Simulation summary

- MgHgSn<sub>2</sub>As<sub>4</sub> (#82): r2SCAN+rVV10 κ<sub>lat</sub> along the a axis at 300 K from the phonon Boltzmann equation in r2SCAN 2.50 W/(m K), κ<sub>lat</sub>,b (300 K, BTE, r2SCAN) 2.50 W/(m K), lattice thermal conductivity κ<sub>L</sub> in the c direction at 300 K from the phonon BTE with the r2SCAN functional 2.10 W/(m K), Λ<sub>50</sub> at 300 K (phonon BTE, r2SCAN) 61.5 nm, isotopically pure average lattice thermal conductivity at 300 K (r2SCAN, BTE) 2.39 W/(m K), relative weight of four-phonon processes in the scattering of heat-conducting phonons at 300 K (r2SCAN Boltzmann transport) 27.8 %
- ScAlO<sub>3</sub> (#161): HSE06 computed band gap E<sub>g</sub> 6.65 eV
- BaAl<sub>4</sub>O<sub>7</sub> (#15): r2SCAN ion-clamped dielectric constant 2.72, lowest optic-mode frequency ω<sub>opt</sub>,min 71 cm-1, frequency of the highest optical mode at the Γ point (LO–TO splitting included) 1019 cm-1, inverse effective dielectric constant (1/ε<sub>∞</sub> − 1/ε_0) 0.233
- InMoO<sub>4</sub> (#65): r2SCAN+U (remark: without scattering by spins) κ<sub>ph</sub>,a (300 K, r2SCAN+U BTE) 14.26 W/(m K), r2SCAN+U phonon thermal conductivity in the b direction at 300 K from the Boltzmann transport equation 9.74 W/(m K), lattice thermal conductivity along the c axis at 300 K (BTE, r2SCAN+U) 27.94 W/(m K), largest eigenvalue of κ<sub>lat</sub> (r2SCAN+U, phonon BTE, T = 300 K) 27.94 W/(m K), average lattice thermal conductivity of the isotopically pure crystal at 300 K (BTE, r2SCAN+U) 17.49 W/(m K)
- HfZr<sub>5</sub>Si<sub>4</sub> (#83): r2SCAN average volume per atom 18.6 Å3/atom
- ZnAl<sub>3</sub> (#221): r2SCAN heat of formation 0.04 eV/atom
- wurtzite-derived ZnSiN<sub>2</sub>, (210) surface: r2SCAN surface energy γ 2.23 J/m^2
- AgGaSeS (#9): r2SCAN+rVV10 computed band gap E<sub>g</sub> 1.21 eV; vs observed: AgGaSeS (alloy, I-42d): band gap 2.33 eV (nanostructure, UV-vis absorption edge extrapolation)
- Y<sub>2</sub>O<sub>2</sub>Te (#15), (20-1) surface: r2SCAN surface energy γ 0.82 J/m^2
- W<sub>3</sub>Se<sub>5</sub>S (#12): r2SCAN+rVV10 shear modulus G 38 GPa, E 92 GPa
- LaGaTe<sub>2</sub> (#166): HSE06 computed lowest direct bandgap 1.90 eV
- CsPd<sub>4</sub>Sb<sub>12</sub> (#204): r2SCAN magnetic moment 0.00 Bohr magnetons per atom
- AgBSe<sub>2</sub> (#5): HSE06, on the structure from r2SCAN+rVV10 optical dielectric constant ε<sub>∞</sub> calculated with HSE06 7.55
- GeV<sub>3</sub>O<sub>9</sub> (#9): Boltzmann equation in the hybrid HSE06 wave-like tunneling fraction of κ<sub>L</sub> at 300 K from the Boltzmann transport equation with HSE06 39.27 %, average phonon broadening relative to mode frequency at 300 K from the BTE with the HSE06 hybrid functional 4.32 %
- Mg<sub>4</sub>Nb<sub>2</sub>O<sub>9</sub> (#165): HSE06 heat of formation -2.84 eV/atom; vs observed: formation enthalpy -4424 kJ/mol (powder, DSC heat of reaction of MgO with Nb2O5)
- PbGeTe<sub>2</sub> (#6), (001) surface: r2SCAN+rVV10 surface energy γ 0.38 J/m^2
- Al2SiTe (Pna21), temperature: 300: r2SCAN+rVV10 lattice thermal conductivity κ<sub>L</sub> in the c direction at 300 K from the phonon BTE with the r2SCAN functional 11.16 W/(m K), increase in lattice thermal conductivity on isotopic purification at 300 K (dispersion-corrected r2SCAN) 4.5 %
- Sr2PrInTe5 (Cmc21), carriers: both: HSE06 with spin-orbit coupling where it matters, averaged at 300 K (remark: without spin-orbit coupling) HSE06 mean hole effective mass m<sub>h</sub>* 1.11 mₑ
- Pr<sub>5</sub>As<sub>4</sub>S (#87): r2SCAN heat of formation -1.91 eV/atom
- NaAlPH (#156): r2SCAN+rVV10 average volume per atom 17.3 Å3/atom
- In2GeS (P-4m2), (112) surface: r2SCAN+rVV10 E<sub>vac</sub> − E<sub>VBM</sub> 5.00 eV
- Ba<sub>2</sub>NdAlO<sub>5</sub> (#4): r2SCAN κ<sub>lat</sub> along the a axis at 300 K from the phonon Boltzmann equation in r2SCAN 0.96 W/(m K), κ<sub>lat</sub>,b (300 K, BTE, r2SCAN) 1.02 W/(m K), lattice thermal conductivity κ<sub>L</sub> in the c direction at 300 K from the phonon BTE with the r2SCAN functional 0.89 W/(m K), Λ<sub>50</sub> at 300 K (phonon BTE, r2SCAN) 1.0 nm, isotopically pure average lattice thermal conductivity at 300 K (r2SCAN, BTE) 0.96 W/(m K), relative weight of four-phonon processes in the scattering of heat-conducting phonons at 300 K (r2SCAN Boltzmann transport) 22.0 %
- ScCo2Sn2 (Pmmn): r2SCAN heat of formation -0.23 eV/atom
- Ba<sub>5</sub>Bi<sub>2</sub>O<sub>2</sub> (#12): r2SCAN heat of formation -1.67 eV/atom